Computed values

Q: What does PET-MAD-S 1.6 (machine-learned potential) give for BaLa2Zn3 [P4/mmm]?
A: The atomic volume is 28.5 Å3/atom.

Q: What does PET-OMat-S (machine-learned potential) give for FeGa2Zr6 [No. 189]?
A: The atomic volume is 19.9 Å3/atom.

Task: estimate the DFT-PBEsol result for NiBi2O6 [P42/mnm].
Answer: atomic volume 12.5 Å3/atom

Q: What does PET-OMat-S (machine-learned potential) give for AgAs2 [No. 14]?
A: The atomic volume is 23.5 Å3/atom.

Task: estimate the DFT-r2SCAN result for LaNi14Y3 [No. 160].
Answer: atomic volume 14.0 Å3/atom

Task: estimate the DFT-PBEsol result for Al2CoNb4Ni5 [No. 38].
Answer: atomic volume 13.1 Å3/atom

Q: What does N12 give for Sr3RhC3P2N [Pm]?
A: The atomic volume is 21.0 Å3/atom.

Q: What does DFT (LDA) give for PbSe4Zn3 [No. 221]?
A: The atomic volume is 20.3 Å3/atom.

Q: What does MACE-MPA-0 (machine-learned potential) give for β-cesium tin bromide?
A: The atomic volume is 40.5 Å3/atom.

Q: What does PET-OMAD-S (machine-learned potential) give for Ir4Sb4ScTa2Y [No. 6]?
A: The atomic volume is 20.6 Å3/atom.

Q: What does DFT-PBEsol give for CaMoO4 [P2/c]?
A: The atomic volume is 12.6 Å3/atom.
When CaMoO4 (I41/a) is measured, the volume is 12.98 Å³/atom (diffraction).

Task: estimate the DFT-r2SCAN result for Ni3PdAu3In2 [Cm].
Answer: atomic volume 15.4 Å3/atom

Task: estimate the SevenNet-0 (machine-learned potential) result for Hf4N4TiV [No. 8].
Answer: atomic volume 13.0 Å3/atom

Task: estimate the rVV10 result for Br2ClY [No. 12].
Answer: atomic volume 33.3 Å3/atom

Task: estimate the MACE-MPA-0 (machine-learned potential) result for As2AuCuK4 [No. 12].
Answer: atomic volume 29.2 Å3/atom

Q: What does DFT-HSE06 give for Cd3Zn3Te2S2Se2 [Cm]?
A: The atomic volume is 26.7 Å3/atom.

Task: estimate the DFT-PBEsol result for ordered In0.5Ga0.5As0.5Sb0.5 [No. 8].
Answer: atomic volume 28.4 Å3/atom

Q: What does SG4 give for Cd3Hg2S2Se4Zn [No. 1]?
A: The atomic volume is 26.2 Å3/atom.

Q: What does DFT-PBEsol give for LiMg2Ni3H9 [P-3m1]?
A: The atomic volume is 7.0 Å3/atom.

Task: estimate the MACE-MPA-0 (machine-learned potential) result for Cr2Mn3Ti3 [No. 166].
Answer: atomic volume 13.0 Å3/atom

Q: What does DFT-PBEsol give for Cu2SnTe3 [No. 9]?
A: The atomic volume is 27.9 Å3/atom.

Task: estimate the DFT-r2SCAN result for CoMoTiV [No. 99].
Answer: atomic volume 13.7 Å3/atom

Q: What does DFT-r2SCAN give for Fe4MgRh5 [No. 123]?
A: The atomic volume is 13.7 Å3/atom.

Q: What does PET-OMat-S (machine-learned potential) give for BNi2Pt [No. 63]?
A: The atomic volume is 10.7 Å3/atom.